Calculated properties

We ran GGA-PBEsol on Mg2SSe [P-4m2] ([110] axis strained uniaxially by -0.5%) and found that its softest optical mode frequency at q = 0 (negative if unstable) is 95.87 cm-1, its direction-averaged optical dielectric constant is 4.436 and its directionally averaged long-wavelength refractive index is 2.106.
When LaCoO3 [Imma] (-4.5% biaxial strain in the (010) plane, other dimensions held) is calculated with GGA-PBEsol, the near-Fermi-level density of states (DOS, window half-width ≈ 0.2 eV) is 0.478 states/eV per atom, the spin polarization near EF is -17.43 %, the highest spin moment of any atom is 0.240 Bohr magnetons, the strain energy Es is 67.93 meV/atom and the mean in-plane stress σ∥ (positive = tensile) is -25.61 GPa.
When TaPb2FeO6 [C2/m] is calculated with DFT-LDA, the net magnetic moment μ is 0.5 μ_B/atom.
When MoHfN2 [P-3m1] is calculated with PW91 (remark: doubtful), the near-Fermi-level density of states (DOS, window half-width ≈ 0.2 eV) is 0.261 states/eV per atom.
We ran rev-vdW-DF2 on TaBiP2Cl2 [P-6m2] and found that its volume is 21 Å^3/atom.
When an atomically thin sheet of Ge2PBr (both in-plane lattice constants changed by +1.2%) is calculated with GGA-PBE, the strain energy Es is 1.454 meV/atom and the average in-plane stress (tensile positive) is 0.877 N/m.
We ran PW91 on ZnCdSe2 [P3m1] and found that its computed lowest direct bandgap is 0.731 eV. When ZnCdSe2 (alloy, F-43m) is measured, the band gap is 2.1 eV (experimental value quoted from Adachi's 2009 compilation).
We ran LDA (VWN) on MoSnSe4 [P-6m2] ((0001)-plane biaxial strain: +2.25%, cell clamped out of plane) and found that its near-Fermi-level density of states (DOS, window half-width ≈ 0.2 eV) is 0.310 states/eV per atom.
We ran MACE-MPA-0 (machine-learned potential) on TiZnTeO6 [Cm] and found that its volume is 12 Å^3/atom.
We ran PET-OMat-S (machine-learned potential) on La3MnBr3 [Pm-3m] (remark: not the ground state) and found that its softest optical mode frequency at q = 0 (negative if unstable) is 28.04 cm-1.
When Sn2STe [P4/mmm] (with the lattice vectors of Ge2STe) is calculated with HSE03, the computed bandgap is 0.0 eV.
We ran PET-OMat-S (machine-learned potential) on NiRhMnSi [F-43m] and found that its volume is 13 Å^3/atom.
When MoSSe [P-6m2] is calculated with PBE+D3(BJ), the volume is 18 Å^3/atom.
When TiZrPb2O6 [P4/mmm] is calculated with MACE-MPA-0 (machine-learned potential) (remark: without LO-TO splitting), the highest optical phonon frequency at Γ is 717 cm-1.
When NbTaCN [Pmm2] (+3% [010] uniaxial strain, lateral dimensions fixed) is calculated with r²SCAN, the mean NN distance is 2.249 angstrom, the shortest Nb nearest-neighbour distance is 2.245 angstrom and the maximum distance from Nb to its first-shell neighbors is 2.284 angstrom.
We ran GGA-PBEsol on SbSc3O6 [R3] and found that its direction-averaged hole mass mh (harmonic mean) is 3.237 mₑ.